compound; space group; case; functional; remark; calculated electronic band gap [eV]; expt.
InPt₂SrSb; P2₁/m; (010)-oriented surface, 6.8 Å film; TM; -; 0.0; -
Mg₂Sr₃BaS₄Br₄; Amm2; -; HSE06 hybrid DFT; -; 3.5; -
Al₃Rh₂Fe; P4/mmm; (110)-oriented surface, 8.3 Å film; HISS; -; 0.0; -
BaAu; Pnma; (100) surface, 16.5 Å film; r2SCAN meta-GGA; -; 0.0; -
Sr2FeNbO6; P21/c; (010) surface, 11.1 Å film; HSE06 hybrid DFT; not the ground state; 2.8; bulk Sr2FeNbO6 (cubic double perovskite, Fm-3m): band gap 2.06 eV
SrB₂SnS₆; P1̄; -; HSE06 hybrid DFT; -; 2.1; -
PtZrSi; P6₃mc; (101̄0)-oriented surface, 3.6 Å film; HSE12s; -; 0.0; -
MgCN2; -; (11-20) film, about 8 Å thick, with Zn for the outermost Mg; HSE06 hybrid DFT; -; 4.4; -
Sc2Co3Al; -; (10-10) film, about 9 Å thick (on the ordered crystal's own axes); GAM; -; 0.0; -
RhMnP; Pnma; (010)-oriented surface, 5.4 Å film; DFT (PBEsol); -; 0.0; -
silver(II) triflate; P1̄; -; HSE06+D3(BJ); -; 0.0; -
B19 WIr; Pmma; -; HSE06 hybrid DFT; -; 0.0; -
Zn₂CdTe₃; Cmc2₁; -; r²SCAN+SOC; -; 1.3; -
WTi₅; Cmmm; -; HISS; -; 0.0; -
Sc3ZnAl3Ge2; P-62m; (10-10) surface, 17.6 Å film; HISS; -; 0.0; -
Al₃InN₂P₂; P3m1; -; vdW-DF-cx; -; 0.0; -
Zn₂Ge₂P₃As; C2; -; r2SCAN meta-GGA; -; 1.3; -
PbZnF₆; R3̄; (101̄0)-oriented surface, 7.6 Å film; HISS+SOC; -; 3.4; -
Zn₃PtCa; -; thin film exposing the (110) face, about 10 Å thick ({112} on the underlying tetragonal axes), with Ba for the outermost Ca; HSE06 hybrid DFT; -; 0.0; -
LaOH; R3̄m; (112̄0)-oriented surface, 10.0 Å film; HISS; -; 4.0; -
SnZrS₃Se; Pmn2₁; two-dimensional crystal, 2 layers; rVV10; doubtful: the gap is so narrow that the bands may be crossed or inverted; 0.1; -
Sn₃ScMg₂; -; thin film exposing the (100) face, about 9 Å thick ({110} on the underlying tetragonal axes), with Zn for the outermost Mg; HSE06 hybrid DFT; -; 0.0; -
PtLaSi₂; Cmcm; -; r2SCAN meta-GGA; -; 0.0; -
ordered SrSe₀.₇₅Te₀.₂₅; I4/mmm; -; GLLB-SC; -; 4.1; -
V2CAs2; R-3m; -; HSE12s; -; 0.0; -
WCaSrO₅; P1; -; LAK; -; 4.0; -
CdPb₅S₆; C2/m; -; HSE06 hybrid DFT; -; 1.3; -
CuPt₅W₄; P4/mmm; (101)-oriented surface, 10.8 Å film; HISS; -; 0.0; -
Sr3As2P; P-62m; -; DFT-LDA; -; 0.0; -
calcium hafnate; R3̄; (112̄0)-oriented surface, 8.3 Å film; HISS; -; 6.0; -
Au₃SbBi₂; -; thin film exposing the (100) face, about 14 Å thick ({11-20} on the underlying hexagonal axes); DFT (PBEsol); -; 0.0; -
Ru₂SrO₆; P6₃/mcm; (101̄1)-oriented surface, 4.1 Å film; WC; doubtful: the gap is so narrow that the bands may be crossed or inverted; 0.1; bulk Ru2SrO6 (P-31m): band gap 0.4 eV (single crystal, 10 K, Ru L3 RIXS)